compound	symmetry	case	functional	cell volume per atom [Å^3/atom]	measured
GeN4SiSn	No. 8	(001) in-plane biaxial strain of -0.5%	PET-OMat-S+D3(BJ) (machine-learned potential)	10	-
beta-CSi	-	-	r²SCAN	10	volume 10.35 Å³/atom (diffraction)
CoFe2Ni	No. 187	-	EAM (force field)	11	-
Pt2CoPdSi8	R-3m	-	MACE-MPA-0 (machine-learned potential)	16	-
AlGaInSb3	No. 156	-	DFT-LDA	30	-
Al3CuIr	No. 156	-	GGA-PBE	16	-
GeN8Si3Sn2	No. 6	(001) in-plane biaxial strain of -2%	GGA-PBEsol	12	-
Al4Mn	No. 229	-	SevenNet-0 (machine-learned potential)	18	-
As2In4NP	No. 160	under uniaxial strain of -4.5% in the [0001] direction	GGA-PBE	25	-
Cu2O	No. 224	-	SevenNet-l3i5 (machine-learned potential)	13	volume 12.96 Å³/atom (diffraction)
MoO6Te	No. 123	P = 7.5 GPa	PET-MAD-S 1.6 (machine-learned potential)	13	-
TiPtS2Se2	Pm	-	SevenNet-l3i5+D3(BJ) (machine-learned potential)	19	-
C3Ge5	No. 156	P = 12 GPa	GFN1-xTB (tight binding)	13	-
Ga3O6Sc	No. 8	-	PET-MAD-S 1.6 (machine-learned potential)	11	-
ZrSi2O6	C2	-	SevenNet-0 (machine-learned potential)	17	-
AgB2LiSi2	No. 164	P = 3 GPa	PET-OMAD-S (machine-learned potential)	13	-